r2SCAN+U run on orthorhombic Co2Cs2O5 (Cmc21, no. 36) finished: volume = 20.8 Å³/atom
DFT-PBEsol run on cubic BaCs4O12U3 (Im-3, no. 204) finished: volume = 17.9 Å³/atom
DFT-r2SCAN run on hexagonal InNi2 finished: volume = 13.6 Å³/atom [experimental value: volume = 12.97 Å³/atom (diffraction)]
DFT-r2SCAN run on BeGeS3 (P21) finished: volume = 19.3 Å³/atom
DFT-r2SCAN run on cubic CsF3Pb finished: volume = 22.6 Å³/atom [experimental value: volume = 22.12 Å³/atom (diffraction)]
DFT-r2SCAN run on rhombohedral CdCsCu3F12 (R-3m, no. 166) finished: volume = 16.4 Å³/atom
DFT-PBE run on monoclinic O6ThTi2 (C2/m, no. 12) finished: volume = 13.1 Å³/atom [experimental value: volume = 12.86 Å³/atom (diffraction)]
DFT-r2SCAN run on monoclinic Ca7N9NbSi2 (P21/m, no. 11) finished: volume = 14.0 Å³/atom
DFT-r2SCAN run on tetragonal NiOs5P (P4/mmm, no. 123) finished: volume = 13.8 Å³/atom
DFT-r2SCAN run on orthorhombic B5CrW2 (Amm2, no. 38) finished: volume = 9.0 Å³/atom
DFT-r2SCAN run on inverse Heusler AlFe2Ni finished: volume = 11.6 Å³/atom
DFT-r2SCAN run on tetragonal Pd2RhTi (P4/mmm, no. 123) finished: volume = 14.5 Å³/atom
DFT-PBE run on hexagonal BFeTi (P-62m, no. 189) finished: volume = 10.2 Å³/atom
DFT-r2SCAN run on monoclinic Al2CdS3Se (P21, no. 4) finished: volume = 23.6 Å³/atom
DFT-PBE run on tetragonal AsSc2 (P4/nmm, no. 129) finished: volume = 20.0 Å³/atom
r2SCAN+rVV10 run on monoclinic Bi2FeMnO6 (Cm, no. 8) finished: volume = 13.0 Å³/atom
DFT-r2SCAN run on Na3PS4 (I-43m) finished: volume = 21.2 Å³/atom [experimental value: Na3PS4 (P-421c): volume = 21.44 Å³/atom (300 K, diffraction)]
DFT-r2SCAN run on NaAuF6 (R-3) finished: volume = 14.3 Å³/atom
r2SCAN+U run on CdMn4O5 (I4/m) finished: volume = 11.4 Å³/atom
DFT-r2SCAN run on monoclinic KNaO5Ti2 (Cm, no. 8) finished: volume = 14.8 Å³/atom
r2SCAN+rVV10 run on KLi2TaS4 (Ama2) finished: volume = 25.9 Å³/atom
r2SCAN+rVV10 run on tetragonal Os3Re2Se2Ta11 (P4mm, no. 99) finished: volume = 17.2 Å³/atom
DFT-r2SCAN run on orthorhombic BiLiO3 (Pnna, no. 52) finished: volume = 12.2 Å³/atom
DFT-r2SCAN run on cubic Cs3SbTe4 (I-43m, no. 217) finished: volume = 49.3 Å³/atom